PET-OMat-S (machine-learned potential) predicts that gallium(III) antimonide ((001) biaxial strain, ε_∥ = +2%, ε_⊥ = 0) (remark: without LO-TO splitting) has a highest Γ-point phonon frequency of 200 1/cm. Experiment gives unstrained GaSb (zinc blende, F-43m) a highest zone-centre phonon of 225.6 cm⁻¹ (Raman scattering). GGA-PBEsol predicts that tetragonal Li₂AgBiS₄ [I4̄2m] has a hole effective mass (harmonic mean over directions) of 0.313 m0, a G_H of 11.17 GPa, an E_Hill of 30.49 GPa, a single-crystal elastic constant C11 of 51.07 GPa and a single-crystal elastic constant C12 of 41.87 GPa.